{"formula": "defect chalcopyrite HgGa₂Se₄", "case": "antimony on the selenium site, 1 in 20", "xc": "r²SCAN", "net spin magnetisation per cell [μ_B]": 1, "largest atomic spin magnetic moment [μ_B]": 0.241}
{"formula": "Cu2O", "sg": "Pn-3m", "case": "(111) surface, 9.8 Å film", "xc": "HSEsol", "E_vac − E_VBM [eV]": 5.83, "experiment": "ionisation energy = 5.62 eV (cuprite, simple cubic, (111) face, 300 K, photoemission with 6 eV laser light)"}